First-principles data

compound	space group	system	method	remark	result	experiment
orthorhombic Rb₂AgVS₄	Fddd, orthorhombic	-	rVV10	-	formation energy per atom -1.01 eV atom⁻¹	-
NaCl-type YbSe	-	-	PBE+D3	-	bulk modulus B 57 GPa	bulk modulus = 61 GPa (powder, high-pressure X-ray diffraction)
tetragonal KCuF₃	I4/mcm, tetragonal	-	r2SCAN0	-	atomic volume 13.1 Å³ per atom	volume = 13.49 Å³/atom (diffraction)
monoclinic Cs₂SnP₂Se₆	P2₁/c, monoclinic	-	vdW-DF2	-	unit cell dimension a 10.479 Å; b 13.068 Å; unit cell dimension c 11.858 Å; interaxial angle β 93.83 °	-
galenobismutite (PbBi₂S₄)	-	-	r2SCAN+D3	-	atomic volume 25.0 Å³ per atom	volume = 25.19 Å³/atom (diffraction)
spinel CdFe2O4	Fd-3m	-	B3LYP	-	formation energy per atom -1.59 eV atom⁻¹	formation enthalpy = -1069.8 kJ/mol, or -1.584 eV/atom
β-GaS	P63/mmc	on the r2SCAN+rVV10 structure	r2SCAN+rVV10 with independent particles and HSE06's gap, where absorption reaches 1 per μm	by direct transitions alone, 0.61 eV above the indirect gap	computed optical gap E_opt 2.94 eV	band gap = 2.5 eV
K3NaSn3Se8	P4/nbm	-	HSEsol	-	computed minimum direct energy gap 2.44 eV	-
orthorhombic SbSBr	Pnma, orthorhombic	-	B3LYP	it relaxed far from the starting structure	unit cell dimension a 9.103 Å; b 4.067 Å; unit cell dimension c 12.185 Å	a = 8.2, b = 3.95, c = 9.7 Å (diffraction, on the paper's own axes)
beta-NaFeO₂	-	-	r2SCAN0	-	atomic volume 13.4 Å³ per atom	volume = 13.60 Å³/atom (diffraction)
monoclinic MoF₅	C2/m, monoclinic	-	vdW-DF3-opt2	-	unit cell dimension a 9.501 Å; b 14.229 Å; unit cell dimension c 5.075 Å; interaxial angle β 97.18 °	a = 9.472, b = 14.12, c = 5.086 Å (single crystal, 100 K, single-crystal XRD, on the paper's own axes)
orthorhombic LuNi	Pnma, orthorhombic	-	r²SCAN	-	atomic volume 18.5 Å³ per atom	-
θ-CuAl₂	I4/mcm, tetragonal	-	LAK	-	effective isotropic shear modulus μ 43.1 GPa; polycrystalline elastic modulus E 114 GPa; isotropic Poisson ratio ν 0.328; elastic stiffness coefficient c11 192 GPa; elastic stiffness coefficient c12 73.9 GPa; elastic stiffness coefficient c13 62.8 GPa	shear modulus = 41.4 GPa (4.2 K, ultrasonic pulse-echo), Young's modulus = 109.9 GPa (theta phase, 4.2 K, pulse-echo-overlap ultrasound), Poisson's ratio = 0.34 (4.2 K, ultrasonic pulse-echo)
orthorhombic HgCdSBr	Cmmm, orthorhombic	-	r2SCAN-L	-	formation energy per atom -0.34 eV atom⁻¹	-
defect chalcopyrite HgIn₂Te₄	-	-	LDA	-	computed band gap 0.44 eV	band gap = 0.86 eV
tetragonal CsAuI3 perovskite	I4/mmm	-	optB88-vdW	-	formation energy per atom -0.76 eV atom⁻¹	-